DFT results

According to MACE-MPA-0 (machine-learned potential), Ba2BO3Br (space group P-3m1) has a volume of 22 Å³/atom. According to r2SCAN+SOC, PtNb₂ (space group I4/mcm) (at p = 12 GPa) has a volume of 17 Å³/atom. According to vdW-DF, AgNaF₂ (space group P6₃/mmc) has a volume of 15 Å³/atom. According to GFN1-xTB (tight binding), GaAl₃P₂As₂ (space group Amm2) (uniaxial strain ∥ [100]: +0.8%) has a volume of 22 Å³/atom. At the r2SCAN meta-GGA level, Sn₂ZrSr₂BaO₉ (space group P3m1) shows a volume of 14 Å³/atom. At the HSE06 hybrid DFT level, Ba₂Te₂SeS₃ (space group Fmm2) shows a volume of 29 Å³/atom. At the GFN1-xTB (tight binding) level, Al2PAs (space group P3m1) shows a volume of 21 Å³/atom. At the HSE06 hybrid DFT level, Sn₂Mg₂P₃As (space group C2) (+2.25% biaxial strain parallel to (001)) shows a volume of 26 Å³/atom. At the rev-vdW-DF2 level, Ti4CN2 (space group I4/mmm) shows a volume of 11 Å³/atom. According to DFT-LDA, Hg₂Cd₂MgSe₅ (space group R3m) has a volume of 27 Å³/atom. At the HSE06 hybrid DFT level, Al₂ZnW (space group I-4m2) (at p = 5 GPa) shows a volume of 14 Å³/atom. At the HSE06 hybrid DFT level, PbCsCO₃F (space group P-6m2) shows a volume of 18 Å³/atom. Experimentally, it has a volume of 18.35 Å³/atom (293 K, diffraction). According to r2SCAN meta-GGA, PbSe₂ (space group I4/mcm) (at p = 1.5 GPa) has a volume of 27 Å³/atom. According to DFT (PBEsol), Hf₂TaZr (space group Fm-3m) has a volume of 20 Å³/atom. At the HSE06 hybrid DFT level, Ga₂CuLiSe₄ (space group I-42m) shows a volume of 23 Å³/atom. According to DFT (PBEsol), AlB2-type CrB₂ has a volume of 7 Å³/atom. In the lab, it shows a volume of 7.82 Å³/atom (diffraction). According to HSE06+D3(BJ), α-V₂O₅ (space group Pmmn) has a volume of 12 Å³/atom. In the lab, it shows a volume of 12.91 Å³/atom (diffraction). According to GAM, CrIn4 (space group Im-3m) has a volume of 25 Å³/atom. At the rVV10 level, GaCl2I (space group C2/m) shows a volume of 33 Å³/atom. At the SevenNet-l3i5 (machine-learned potential) level, ZnCuTiMg (space group F-43m) shows a volume of 16 Å³/atom. According to r2SCAN meta-GGA, B₂CS (space group I-42d) has a volume of 9 Å³/atom. At the r2SCAN meta-GGA level, half-Heusler RhScTe (+1.5% biaxial strain parallel to (001)) shows a volume of 21 Å³/atom. At the HSE06 hybrid DFT level, KRb₂CsH₄ (space group P4/mmm) (-4.5% biaxial strain parallel to (001)) shows a volume of 26 Å³/atom. According to r2SCAN meta-GGA, Zr4GeSi (space group I422) has a volume of 20 Å³/atom.